{"compound": "Be2Cd2HgS5", "space_group": "R3m", "method": "r²SCAN", "electron effective mass m* [m₀]": 0.21}
{"compound": "YPtNi", "space_group": "Imma", "method": "GGA-PBEsol", "E_form [eV/atom]": -0.85}
{"compound": "AgTlI₂", "space_group": "No. 140", "system": "at 2 GPa", "method": "GGA-PBEsol", "lowest optical phonon frequency at Γ (imaginary shown as negative) [cm⁻¹]": 23.60}
{"compound": "HfAgGa", "space_group": "No. 187", "method": "MS2", "density of electronic states g(E) within roughly 0.2 eV on either side of the Fermi level [states/eV per atom]": 0.541, "average band velocity magnitude at EF [10⁵ m/s]": 4.712}
{"compound": "Pt2Mo-type VNi₂", "space_group": "No. 71", "system": "-2.4% biaxial strain in the (001) plane", "method": "HSE06", "lowest optical phonon frequency at Γ (imaginary shown as negative) [cm⁻¹]": 199.9}
{"compound": "Zn2SnSiO6", "space_group": "R3", "method": "CHGNet 0.3.0+D3(BJ) (machine-learned potential)", "volume per atom [Å³ per atom]": 10.0}
{"compound": "BaLaTe₂", "space_group": "No. 166", "system": "+1% biaxial strain in the (0001) plane", "method": "HSEsol+SOC", "density of electronic states g(E) within roughly 0.2 eV on either side of the Fermi level [states/eV per atom]": 0.414, "average band velocity magnitude at EF [10⁵ m/s]": 6.213, "energy difference ΔE with respect to the unstrained lattice [meV atom⁻¹]": 1.399, "average in-plane normal stress (+ tensile, − compressive) [GPa]": 0.564}
{"compound": "α-Ga2O3", "space_group": "R-3c", "system": "+4.5% uniaxial strain along [1-100]", "method": "mBEEF", "energy difference ΔE with respect to the unstrained lattice [meV atom⁻¹]": 15.65, "uniaxial stress (tension positive) [GPa]": 11.54}
{"compound": "ScIn2Al", "space_group": "I-4m2", "method": "AM05", "remark": "without LO-TO splitting", "top zone-centre optical mode [cm⁻¹]": 231}
{"compound": "ScGa4N5", "space_group": "I4/m", "method": "PET-MAD-S 1.6 (machine-learned potential)", "stiffness matrix element C44 [GPa]": 187.1, "isotropic Poisson ratio (VRH)": 0.249, "polycrystalline longitudinal elastic wave velocity vl [km s⁻¹]": 8.018, "S-wave velocity of the polycrystalline material [km s⁻¹]": 4.634, "Debye temperature ΘD from the average sound velocity [K]": 716.9}
{"compound": "BaSr₃Mg₂Sb₂As₂", "space_group": "No. 8", "method": "HISS", "calculated energy gap [eV]": 1.56}
{"compound": "Zr2V2CN", "space_group": "P2/m", "method": "GGA-PBEsol", "ρ [g/cm3]": 6.479, "avg. NN distance rNN [Å]": 2.061, "unit-cell parameter a [Å]": 4.983, "unit-cell parameter b [Å]": 3.093, "length of lattice vector c [Å]": 5.308, "β (conventional cell) [degrees]": 103.5}
{"compound": "Cu₄Cd₂SiGeS₈", "space_group": "No. 6", "method": "SevenNet-l3i5 (machine-learned potential)", "E_form [eV/atom]": -0.47}
{"compound": "IrPdCuGa", "space_group": "No. 216", "system": "-2% biaxial strain in the (001) plane", "method": "PET-MAD-S 1.6 (machine-learned potential)", "energy difference ΔE with respect to the unstrained lattice [meV atom⁻¹]": 4.502, "average in-plane normal stress (+ tensile, − compressive) [GPa]": -2.387}
{"compound": "Ba₂Au", "space_group": "No. 64", "method": "r²SCAN", "density of electronic states g(E) within roughly 0.2 eV on either side of the Fermi level [states/eV per atom]": 0.893}
{"compound": "ordered Cd₀.₂₅Zn₀.₇₅O", "space_group": "No. 115", "method": "r²SCAN", "remark": "without LO-TO splitting", "top zone-centre optical mode [cm⁻¹]": 539}
{"compound": "V₃Cu₂", "space_group": "No. 139", "system": "at 9 GPa", "method": "r2SCAN+D3(BJ)", "density of electronic states g(E) within roughly 0.2 eV on either side of the Fermi level [states/eV per atom]": 0.657}
{"compound": "CsAsS₂", "space_group": "No. 8", "method": "GGA-PBEsol", "remark": "without LO-TO splitting", "top zone-centre optical mode [cm⁻¹]": 271}
{"compound": "MgLaY", "space_group": "No. 63", "method": "r2SCAN-L", "density of electronic states g(E) within roughly 0.2 eV on either side of the Fermi level [states/eV per atom]": 1.089}
{"compound": "CsMgAuSeS", "space_group": "No. 12", "method": "MACE-MPA-0 (machine-learned potential)", "E_form [eV/atom]": -1.03}
{"compound": "Al2O3", "space_group": "R3m", "experiment": "Al2O3 (corundum, R-3c): highest zone-centre phonon = 751 cm⁻¹ (ceramic, Raman backscattering)", "method": "r²SCAN", "remark": "without LO-TO splitting", "top zone-centre optical mode [cm⁻¹]": 876}
{"compound": "SrAl₂O₄", "space_group": "No. 227", "experiment": "SrAl2O4 (P21): formation enthalpy = -2325 kJ/mol (298 K, Barin's thermochemical tables)", "method": "LDA", "remark": "doubtful: it includes the strain energy of another functional's geometry", "E_form [eV/atom]": -3.18}
{"compound": "RbNaHgF₆", "space_group": "No. 149", "method": "HSE06", "volume per atom [Å³ per atom]": 19.9}
{"compound": "MoTe₃S₈", "space_group": "No. 166", "method": "rev-vdW-DF2", "remark": "doubtful: it includes the strain energy of another functional's geometry", "enthalpy of mixing ΔH_mix from the R3̄m end members TeS₂ and MoS₂ [meV atom⁻¹]": 53.29}